Computed values

DFT-PBE run on GeBiInTe4, lead incorporated on the bismuth sublattice (Pb(Bi)) in a sheet, biaxially strained in plane by +1%, doped at 1 in 4 (remark: doubtful) finished: M_tot per cell = 0.318 μ_B, maximum site-projected spin moment = 0.022 μ_B
rev-vdW-DF2 run on hexagonal graphite (C), freestanding sheet, 1-layer slab finished: E_vac − EF = 4.4 eV [measured: C (graphene monolayer, P63/mmc): work function 4.4 eV (monolayer, UPS)]
MACE-MPA-0+D3(BJ) (machine-learned potential) run on GaInO3 (R-3), (10-11) surface, 8.6 Å film finished: surface energy per unit area = 1.8 J/m²
DFT-r2SCAN run on cubic GdPt3 (111) (Pm-3m, no. 221), 4.7-Å-thick slab finished: total magnetic moment per atom = 1.8 μB per atom
DFT-PBEsol run on AlN (Fm-3m), (110) surface, 21.5 Å film finished: surface energy per unit area = 3.4 J/m²
PBE+D3 run on InAl2N3 (P3m1), (11-20) surface, 9.8 Å film (remark: doubtful: it includes the strain energy of another functional's geometry) finished: surface energy per unit area = 1.9 J/m²
DFT-PBE run on zinc-blende GaAs (F-43m) finished: calculated occupied-unoccupied gap = 0.138 eV, calculated largest Eg near the Fermi energy = 0.639 eV [measured: band gap 1.43 eV (bulk)]
HSEsol run on Bi2Te2S, neutral tellurium vacancy (V(Te)) in a sheet, 35-atom supercell finished: calculated largest Eg near the Fermi energy = 1.161 eV, calculated occupied-unoccupied gap = 1.161 eV
DFT-PBEsol run on rhombohedral LaBi2FeO6 (R3, no. 146), neutral oxygen vacancy (V(O)) (4-fold site), 30 atoms per supercell, pure elements as reference finished: defect formation enthalpy ΔHf = 3.5 eV
DFT-r2SCAN run on monoclinic RuIr5 (100) (C2/m, no. 12), 6.6-Å-thick slab (remark: doubtful) finished: density of states within about 0.2 eV of the Fermi energy = 1.234 states/eV per atom
DFT-r2SCAN run on orthorhombic IrPtSi2 (Pmn21, no. 31), ruthenium incorporated on the iridium sublattice (Ru(Ir)), x_Ru = 12.5% finished: cell length a = 3.511 Å, b = 5.455 Å, unit-cell parameter c = 6.081 Å, average of the 10 shortest interatomic distances from the doping site = 2.642 Å, relative change in volume per atom = -0.257 %
DFT-r2SCAN run on monoclinic CoIr2 (001) (C2/c, no. 15), 10.8-Å-thick slab (remark: doubtful) finished: E_vac − EF = 5.3 eV
RPBE run on orthorhombic BaSiN2 (001) (Cmce, no. 64), 11.3-Å-thick slab (remark: doubtful: it includes the strain energy of another functional's geometry) finished: surface energy per unit area = 1.1 J/m²
DFT (LDA) run on Ti2Ag (I4/mmm), (001) surface, 17.9 Å film finished: mean nearest-neighbor separation = 2.782 Å, film thickness (nucleus to nucleus) = 15.70 Å, smallest interatomic separation = 2.738 Å
WC run on CdZnTe2 (P3m1), (11-20) surface, 8.8 Å film finished: electron affinity (EA) = 3.6 eV
DFT-HSE06 run on zinc blende ZnTe, neutral hydrogen interstitial (H(i)), 32-atom supercell finished: calculated largest Eg near the Fermi energy = 2.093 eV, calculated occupied-unoccupied gap = 0.082 eV, M_tot per cell = 1 μ_B, maximum site-projected spin moment = 0.117 μ_B [measured: undoped ZnTe (F-43m): band gap 2.26 eV (298 K)]